Computed values

C$_{2}$Si$_{3}$ (Imma) | DFT (PBEsol) | density of states within about 0.2 eV of the Fermi energy: 0.215 states/eV per atom
Ba$_{2}$YAgO$_{4}$ (P4/mmm), 10 GPa | HSE06 hybrid DFT | computed minimum direct band gap: 3.054 eV
Hf$_{2}$TaGe$_{2}$ (P4/mbm) | BEEF-vdW | volume per atom: 18.1 Å^3/atom
2H-GaS | r²SCAN+D3(BJ) | volume per atom: 21.4 Å^3/atom; vs lab value: volume 21.57 Å³/atom (diffraction)